Within HSE, W3MoSe3Te5 (space group P3m1) is found to have a calculated maximum gap around the Fermi energy of 0.931 eV and a calculated gap between the highest occupied and lowest unoccupied levels of 0.931 eV. Within r2SCAN+rVV10, As incorporated on the Te sublattice in CsRbTeSe (space group P3m1) (1 in 9) is found to have a calculated maximum gap around the Fermi energy of 0.614 eV and a calculated gap between the highest occupied and lowest unoccupied levels of 0.000 eV. Within r²SCAN, a neutral Si-on-Ga antisite in Ga2Si2O7 (space group C2/m) (33-atom cell) is found to have a calculated maximum gap around the Fermi energy of 4.094 eV and a calculated gap between the highest occupied and lowest unoccupied levels of 0.000 eV. Mg2PbMnO6 (space group R3) was studied in HISS, where its calculated maximum gap around the Fermi energy equals 3.248 eV, its calculated gap between the highest occupied and lowest unoccupied levels equals 3.248 eV and its max. atomic spin moment m_s equals 2.836 μB. Within DD-PBE0, In substituting for Ga (next to 4 Sb) in Ga4Al2AsSb5 (space group P1) (1 in 12) is found to have a calculated maximum gap around the Fermi energy of 0.774 eV and a calculated gap between the highest occupied and lowest unoccupied levels of 0.774 eV. In2Si2O7 (space group Fd-3m) was studied in AM05, where its calculated maximum gap around the Fermi energy equals 1.965 eV and its calculated gap between the highest occupied and lowest unoccupied levels equals 1.965 eV. Within MS-B86bl, a neutral Mg-on-Hf antisite in Mg2HfO4 (space group I41/amd) (28-atom cell) is found to have a calculated maximum gap around the Fermi energy of 4.045 eV and a calculated gap between the highest occupied and lowest unoccupied levels of 0.266 eV. Within MVS, Cl incorporated on the O sublattice (4-fold site) in Na2SiTeO6 (space group R3) (1 in 24) is found to have a calculated maximum gap around the Fermi energy of 2.476 eV and a calculated gap between the highest occupied and lowest unoccupied levels of 0.632 eV. Within HSE, FrAsTeO6 (space group P312) is found to have a calculated maximum gap around the Fermi energy of 4.584 eV and a calculated gap between the highest occupied and lowest unoccupied levels of 4.584 eV. Within evGW0@r2SCAN, a neutral S vacancy (3-fold site) in Rb2CaZn2S4 (space group C2/m) (36-atom cell) is found to have a calculated maximum gap around the Fermi energy of 3.395 eV and a calculated gap between the highest occupied and lowest unoccupied levels of 3.395 eV. Sb incorporated on the Se sublattice (next to 3 Cu and 1 Ta) in Cu6TaNbSe8 (space group I-4m2) (1 in 16) was studied in BEEF-vdW, where its calculated maximum gap around the Fermi energy equals 1.040 eV and its calculated gap between the highest occupied and lowest unoccupied levels equals 0.000 eV. A neutral Zn vacancy defect (next to 2 Se and 2 Te) in HgZn3SeTe3 (space group Amm2) (32-atom cell) was studied in HSE, where its calculated maximum gap around the Fermi energy equals 1.413 eV and its calculated gap between the highest occupied and lowest unoccupied levels equals 0.000 eV. Within GGA-PBEsol, Lu substituting for Sr (12-fold site) in Ruddlesden–Popper Sr3Ti2O7 (space group I4/mmm) (1 in 6) (remark: doubtful) is found to have a calculated maximum gap around the Fermi energy of 2.447 eV. When undoped Sr3Ti2O7 (I4/mmm) is measured, the band gap is 3.14 eV (powder, UV-visible diffuse reflectance). As2Se5 (space group Fdd2) was studied in DD-RSH-CAM, where its calculated maximum gap around the Fermi energy equals 3.224 eV and its calculated gap between the highest occupied and lowest unoccupied levels equals 3.224 eV. A neutral S vacancy in RbFeS2O8 (space group P-3) (36-atom cell) was studied in HSE (remark: not the ground state; doubtful: two programs disagree under PBEsol), where its calculated maximum gap around the Fermi energy equals 2.696 eV, its calculated gap between the highest occupied and lowest unoccupied levels equals 2.696 eV and its total spin moment per cell equals 15 μB. A neutral Li interstitial in Rb2RhF6 (space group P-3m1) (27-atom cell) was studied in vdW-DF2, where its calculated maximum gap around the Fermi energy equals 2.307 eV and its calculated gap between the highest occupied and lowest unoccupied levels equals 0.000 eV. A neutral Hg-on-Li antisite in Li2HgBr4 (space group I-42m) (35-atom cell) was studied in TASK, where its calculated maximum gap around the Fermi energy equals 2.063 eV and its calculated gap between the highest occupied and lowest unoccupied levels equals 0.798 eV. Within DFT-LDA, BaGaTaO5 (space group C2/c) is found to have a calculated maximum gap around the Fermi energy of 3.320 eV and a calculated gap between the highest occupied and lowest unoccupied levels of 3.320 eV. A neutral Mn interstitial in SrMnTeO6 (space group P312) (27-atom cell) was studied in r²SCAN, where its calculated maximum gap around the Fermi energy equals 0.382 eV and its calculated gap between the highest occupied and lowest unoccupied levels equals 0.000 eV. Within HSE, N incorporated on the O sublattice (site 3 of 4) in YScTi2O7 (space group C2) (14.3% N) is found to have a calculated maximum gap around the Fermi energy of 2.078 eV, a calculated gap between the highest occupied and lowest unoccupied levels of 1.996 eV, a total spin moment per cell of 1 μB and a max. atomic spin moment m_s of 0.567 μB. Within r2SCAN+rVV10, S incorporated on the O sublattice (2-fold site) in NiZnGeO4 (space group Cmcm) (1 in 16) (remark: not the ground state) is found to have a calculated maximum gap around the Fermi energy of 1.583 eV and a calculated gap between the highest occupied and lowest unoccupied levels of 1.583 eV. Within DD-PBE0+SOC, Lu2O2S (space group P-3m1) is found to have a calculated maximum gap around the Fermi energy of 4.453 eV and a calculated gap between the highest occupied and lowest unoccupied levels of 4.453 eV. As measured, Lu2O2S (P-3m1) has an optical gap of 4.48 eV (at an unstated temperature, by diffuse reflectance, on a powder). Zn2BiSbO6 (space group R-3) was studied in r²SCAN, where its calculated maximum gap around the Fermi energy equals 2.725 eV and its calculated gap between the highest occupied and lowest unoccupied levels equals 2.725 eV. Within HSE, stannite-type Cu2CdSnS4 (remark: doubtful) is found to have a calculated maximum gap around the Fermi energy of 1.105 eV. Experiment gives Cu2CdSnS4 (I-42m) a band gap of 1.29 eV (stannite, direct).